Task: estimate the HSE06@PBE result for AlGa2YAs4 in Pm, monoclinic.
Answer: calculated band gap 0.82 eV

Task: estimate the PBEsol0 result for cubic SrSnO3 in Pm-3m.
Answer: calculated band gap 3.39 eV
Experimentally, SrSnO3 (Pnma) has a band gap of 4.1 eV.

Q: What does HSE06@PBE give for ordered WS0.25Se1.75 in Pm, monoclinic (remark: doubtful: the k-points may have missed a band edge, or a crossing of bands)?
A: The calculated band gap is 1.27 eV.

Task: estimate the DFT-LDA result for cubic SrTiO3 in Pm-3m.
Answer: calculated band gap 1.82 eV
When SrTiO3 (Pm-3m) is measured, the band gap is 3.2 eV (cubic perovskite).

Task: estimate the DFT (PBEsol) result for wurtzite AlSb in P63mc.
Answer: calculated band gap 0.97 eV
Experimentally, AlSb (phase not stated) has a band gap of 1.6 eV (indirect, approximate absorption edge, optical absorption).

Q: What does DFT-LDA give for SnPbSeTe in P4/mmm, tetragonal (ε_biax = +1.5% in the (001) plane)?
A: The calculated band gap is 0.00 eV.

Task: estimate the revPBE result for ordered Ge0.875Sn0.125 in P3m1, trigonal.
Answer: calculated band gap 0.00 eV
In the lab, Ge0.875Sn0.125 (alloy, Fd-3m) shows a band gap of 0.44 eV (film, 295 K, micro-photoluminescence peak of the direct band-edge emission).

Task: estimate the HSE06@PBE result for an isolated sheet of PtHf2S5Se (εyy = +2%, other strain components zero, y in-plane and ⊥ shortest lattice vector).
Answer: calculated band gap 1.86 eV

Q: What does HSE06@PBE give for HfGeO4 in Cmmm (-0.75% uniaxial strain along [010])?
A: The calculated band gap is 3.22 eV.

Q: What does PBE0 give for TiO2 in P42/nmc?
A: The calculated band gap is 4.74 eV.
When TiO2 (phase not stated) is measured, the band gap is 3.1 eV (approximate).

Task: estimate the DFT-LDA result for ordered Sn0.25Si0.75 in Pmn21, orthorhombic (constrained to the GeSi3 lattice).
Answer: calculated band gap 0.00 eV

Task: estimate the GW (G0W0@LDA) result for InS in C2/m (on the lattice of InSe).
Answer: calculated band gap 1.65 eV
Measurements on unstrained InS (orthorhombic, Pnnm) find a band gap of 1.9 eV.

Q: What does HSE06@PBE give for Cd2HgF6 in P-3m1 (-1.5% biaxial strain in the (0001) plane)?
A: The calculated band gap is 3.86 eV.

Q: What does RPBE give for a sheet of Sb4SeTe5 (+1% biaxial strain in its plane)?
A: The calculated band gap is 0.55 eV.

Task: estimate the HSE06@PBE result for ordered Al0.75Ga0.25P in P-43m, cubic (uniaxial strain ε = -1.5% along [001]).
Answer: calculated band gap 2.16 eV

Task: estimate the DFT (PBEsol) result for LaYAl2O6 in I-42m (at 12 GPa).
Answer: calculated band gap 3.62 eV

Q: What does HSE06@PBE give for SnGeN2 in Ima2 (+3.6% shear strain between [001] and [100])?
A: The calculated band gap is 1.12 eV.

Task: estimate the HSE06@PBE result for ordered ZnTe0.75S0.25 in Cm, monoclinic (+3% strain along [010], no Poisson relaxation).
Answer: calculated band gap 1.40 eV

Q: What does DFT (PBEsol) give for AlCu in P-6m2, hexagonal (-2.25% strain along [0001], no Poisson relaxation)?
A: The calculated band gap is 0.00 eV.
As measured, unstrained AlCu (body-centered orthorhombic) has a band gap of 0 eV (metallic, no gap).

Task: estimate the LAK result for Ti2N2O in Cmc21.
Answer: calculated band gap 2.51 eV

Task: estimate the PBE+D3(BJ) result for Sn2SiGeO8 in Pmmm (+0.5% biaxial strain in the (001) plane).
Answer: calculated band gap 1.03 eV

Task: estimate the DFT (r2SCAN) result for ordered CoGe0.25Si0.75 in R3, rhombohedral (+0.75% shear, axes [0001] and [11-20]).
Answer: calculated band gap 0.00 eV

Q: What does GW (G0W0@LDA) give for SnZrO4 in Cmmm, orthorhombic (ε_biax = -1% in the (010) plane)?
A: The calculated band gap is 4.10 eV.

Q: What does HSE06@PBE give for In4TeSe2S in P3m1?
A: The calculated band gap is 0.73 eV.

Task: estimate the HSE06@PBE result for CdInAlO4 in Imma (+1.5% biaxial strain in the (001) plane).
Answer: calculated band gap 2.75 eV

Task: estimate the DFT (PBE) result for Al3Zr3C5 in P63/mmc, hexagonal (uniaxial strain ε = -1% along [1-100]).
Answer: calculated band gap 0.00 eV
As measured, unstrained Al3Zr3C5 (P63/mmc) has a band gap of 0 eV (metallic, no gap).

Task: estimate the optB88-vdW result for Hg3STe2 in P-3m1, trigonal (constrained to the Cd3STe2 lattice).
Answer: calculated band gap 0.00 eV

Task: estimate the PBE+D3(BJ) result for ordered W0.5Mo0.5S2 in P-6m2, hexagonal (ε_biax = -1% in the (0001) plane).
Answer: calculated band gap 0.82 eV
Measurements on unstrained W0.5Mo0.5S2 (alloy, P63/mmc) find a band gap of 1.4 eV (photoluminescence at ambient conditions).

Task: estimate the HSE06@PBE result for ordered MgS0.25Se0.25Te0.5 in P-42m, tetragonal ((001) biaxial strain, ε∥ = +1%, ε⊥ = 0).
Answer: calculated band gap 2.55 eV

Q: What does optB86b-vdW give for WNbS3Se in P3m1, trigonal (+2% strain along [11-20], no Poisson relaxation)?
A: The calculated band gap is 0.00 eV.

Task: estimate the DFT (PBEsol) result for Sc2CS in R3m (on the lattice of In2CS).
Answer: calculated band gap 0.82 eV

Q: What does GW (G0W0@PBE) give for MgZnO2 in P3m1?
A: The calculated band gap is 3.45 eV.
Measurements on Mg0.5Zn0.5O (alloy) find a band gap of 4.5 eV (film, metastable solid solution).